DFT results

- Mg4S2SeTe in I-42m, no. 121: PET-MAD-S 1.6 (machine-learned potential) lowest zone-center optical phonon frequency (negative if imaginary) 95.74 1/cm
- InAl4N2P3 in R3m, no. 160, +1% biaxial strain in the (0001) plane: r²SCAN+rVV10 calculated Eg^dir 0.245 eV
- Fe5Pt4Ni4 in I4/m, no. 87, at 8 GPa: EAM (force field) average volume per atom 11.4 A^3/atom
- KYIn2Cl6 in R3, no. 146: r2SCAN average volume per atom 32.6 A^3/atom
- MnPdO4 in P2_1/c, no. 14: PBEsol magnetization M 0.00 μB per atom
- ZnGaSnBi3 in Imm2, no. 44, +4.5% shear strain between [001] and [100]: HSE06 DOS near EF (about ±0.2 eV) 0.076 states/eV per atom, E_strain 5.461 meV per atom, τ 1.142 GPa
- MoB4 in Immm: PET-OMat-S (machine-learned potential) lowest zone-center optical phonon frequency (negative if imaginary) 391.7 1/cm
- alpha-PbO2-type SnO2, +2.4% uniaxial strain along [001], other dimensions held: HSEsol calculated VBM–CBM gap 2.72 eV [expt.: SnO2 (Pbcn): band gap = 3.74 eV (film, optical transmission)]
- Sr3Li2Fe2O5Se2 in I4/mmm, no. 139: PBEsol calculated density 5.036 g cm⁻³, mean nearest-neighbour (NN) spacing 2.235 Å, unit-cell parameter a 3.901 Å, cell parameter along the c axis 27.15 Å, ⟨dNN⟩ (Li site, 8-fold coordination) 2.633 Å
- GeSiC in Ima2, no. 46, at 4.5 GPa: BEEF-vdW DOS near EF (about ±0.2 eV) 0.382 states/eV per atom
- Ga5As2Bi3 in I-4m2, no. 119, on the lattice of Ga5As2Sb3: HSE06 calculated VBM–CBM gap 0.00 eV
- Mg4CuGa in I422, no. 97, +2.4% biaxial strain in the (110) plane: PBEsol calculated VBM–CBM gap 0.00 eV
- PdSnSe4 in C2/m, no. 12, started as C2/m: rev-vdW-DF2 average volume per atom 24.1 A^3/atom
- C2I4 in P2_1/c, no. 14, at 2 GPa: B1WC calculated VBM–CBM gap 3.38 eV
- InAl4P2As3 in Imm2, no. 44, on the lattice of InGa4P2As3: SCAN calculated Eg^dir 1.268 eV
- SrCaSn2O6 in P4/mmm: HSE06 absorption edge at α = 10 μm⁻¹ 5.522 eV, 589 nm reflectivity 9.427 %, refractive index at 589 nm 1.886, extinction coefficient k at 589 nm 0.000, refractive index at 193 nm 2.231, extinction coefficient k at 193 nm 0.198